Simulation summary

CsFeF6 (space group R-3, rhombohedral) by RS-DDH → net magnetization 0.38 Bohr magnetons per atom
double perovskite LiLa2RuO6, +2% uniaxial strain along [100] by PET-OMat-S+D3(BJ) (machine-learned potential) → volume per atom 12.3 Å3/atom; vs expt.: unstrained LiLa2RuO6 (P21/c): volume 12.20 Å³/atom (diffraction)
C12H12S4 (space group P21/c), at 2 GPa by optB88-vdW (remark: doubtful) → electron effective mass m* 8.85 m0
VSn3S7Se (space group P3m1), -1% biaxial strain in the (0001) plane by rVV10 → DOS near EF (about ±0.4 eV) 0.310 states/eV per atom, spin polarization ratio near the Fermi energy 69.88 %, largest single-site spin moment (m_max) 1.183 μ_B, energy difference ΔE with respect to the unstrained lattice 1.690 meV atom⁻¹, average in-plane stress (tensile positive) -1.209 GPa
HfNb2NiSi4 (space group Pm, monoclinic) by MACE-MPA-0 (machine-learned potential) (remark: without LO-TO splitting) → highest phonon wavenumber at q = 0 (without LO–TO splitting) 428 cm^-1
TaMo4Se10 (space group P1, triclinic), at 3 GPa by rev-vdW-DF2 → volume per atom 19.5 Å3/atom
Sn2NbVO8F2 (space group Cm, monoclinic) by HSE06 → formation energy from the elements -2.28 eV atom⁻¹
AlB4Sb5 (space group Imm2) by HSE06 → calculated smallest direct gap 0.689 eV
ordered GaAs0.4Sb0.6 (space group R3m, rhombohedral), -0.75% biaxial strain in the (0001) plane by CHGNet 0.3.0 (machine-learned potential) → volume per atom 27.1 Å3/atom
InCuBi2O2S2 (space group P-4m2) by WC → calculated Eg 0.00 eV
Ti2Pd3NiGe3 (space group Amm2, orthorhombic) by SevenNet-l3i5 (machine-learned potential) (remark: without LO-TO splitting) → highest phonon wavenumber at q = 0 (without LO–TO splitting) 255 cm^-1
ordered Cd0.2Hg0.8Se0.2Te0.8 (space group Imm2, orthorhombic) by HISS+SOC → volume per atom 33.1 Å3/atom